| Formula | Symmetry | observed | Functional | Volume [Å³/atom] |
|---|---|---|---|---|
| potassium pyrosulfate | No. 5 | K2S2O7 (C2/c): volume = 14.95 Å³/atom (diffraction) | PBE | 19.5 |